In3AlP2N2 (space group Cm)
functional: LDA
remark: doubtful: it includes the strain energy of another functional's geometry
formation energy: -0.27 eV per atom

orthorhombic Hf2MoO8W (space group Cmmm)
functional: LDA
formation energy: -2.96 eV per atom

hexagonal S2ScTl (space group P63/mmc)
functional: r2SCAN
remark: doubtful: it includes the strain energy of another functional's geometry
formation energy: -1.59 eV per atom

monoclinic Co2GeSi (space group P21/c)
functional: WC
formation energy: -0.40 eV per atom

orthorhombic Ca3Ga8 (space group Immm)
functional: PBEsol
formation energy: -0.47 eV per atom

orthorhombic NbP4Ta3 (space group Pmm2)
functional: PET-OMat-S (machine-learned potential)
formation energy: -0.94 eV per atom

HfO2 (space group P42/nmc)
functional: AM05
remark: doubtful: it includes the strain energy of another functional's geometry
formation energy: -3.43 eV per atom
experiment: HfO2 (monoclinic, P21/c): formation enthalpy = -1144.7 kJ/mol (298 K)

monoclinic Nb3Si2W (space group C2)
functional: AM05
formation energy: -0.54 eV per atom

monoclinic Al2CuRh (space group C2/m)
functional: PET-OMat-S (machine-learned potential)
formation energy: -0.46 eV per atom

tetragonal AlCoCuNi (space group I-4m2)
functional: PBEsol
formation energy: -0.21 eV per atom

orthorhombic CN2Nb2Zr (space group Immm)
functional: MACE-MPA-0 (machine-learned potential)
formation energy: -1.06 eV per atom

ThCN (space group C2/m)
functional: PBEsol
formation energy: -0.96 eV per atom

orthorhombic BaO6RuSrZr (space group Pmmm)
functional: PBE
formation energy: -2.55 eV per atom

hexagonal AlGeIn (space group P63/mmc)
functional: PBEsol
formation energy: 0.17 eV per atom

Ga3AlIn2N6 (space group P31m)
functional: r2SCAN
formation energy: -0.59 eV per atom

tolbachite (copper(II) chloride)
functional: PET-OMat-S (machine-learned potential)
remark: doubtful: it includes the strain energy of another functional's geometry
formation energy: -0.68 eV per atom
experiment: formation enthalpy = -220.1 kJ/mol (298 K)

rhombohedral AlAsGaSb (space group R3m)
functional: PBE
formation energy: -0.27 eV per atom

δ-TiCu (space group P4/mmm)
functional: PBE
remark: doubtful: it includes the strain energy of another functional's geometry
formation energy: -0.03 eV per atom
experiment: TiCu (P4/nmm): formation enthalpy = -19.2 kJ/mol (powder, high-temperature calorimetry)

tetragonal Ge5STe4 (space group I4/mmm)
functional: PET-OMAD-S (machine-learned potential)
formation energy: -0.09 eV per atom

TlGaS2 (space group I4/mcm)
functional: LDA
formation energy: -0.66 eV per atom

monoclinic Pb2ReSi2Ta (space group C2/m)
functional: PBEsol
formation energy: 0.45 eV per atom

monoclinic AgAs3Cu4S4 (space group Pm)
functional: PBE+D3(BJ)
remark: doubtful: it includes the strain energy of another functional's geometry
formation energy: -0.09 eV per atom

orthorhombic AsBr2Cr2I (space group Pmm2)
functional: LDA
formation energy: -0.45 eV per atom

orthorhombic Ba3HfO9Ti2 (space group Amm2)
functional: MACE-MPA-0 (machine-learned potential)
formation energy: -3.32 eV per atom

hexagonal tungsten trioxide (space group P6/mmm)
functional: LAK
remark: doubtful: it includes the strain energy of another functional's geometry
formation energy: -2.32 eV per atom
experiment: WO3 (P21/c): formation enthalpy = -842.9 kJ/mol

hexagonal barium germanate (space group P63mc)
functional: MACE-MPA-0 (machine-learned potential)
formation energy: -2.31 eV per atom

orthorhombic Hf2KO6Y (space group Amm2)
functional: PBEsol
formation energy: -3.33 eV per atom

orthorhombic HfNbO8Zr2 (space group C222)
functional: TPSS
remark: doubtful: it includes the strain energy of another functional's geometry
formation energy: -3.21 eV per atom

tetragonal AgAlN4Si2 (space group I-4)
functional: PBE+D3(BJ)
formation energy: -0.96 eV per atom

monoclinic AlGa3N6Sc2 (space group P2/m)
functional: r2SCAN
formation energy: -1.01 eV per atom

rhombohedral Mg5S4Se (space group R3m)
functional: WC
remark: doubtful: it includes the strain energy of another functional's geometry
formation energy: -1.38 eV per atom

Pb2HfSnO6 (space group Fm-3m)
functional: PBE
formation energy: -1.90 eV per atom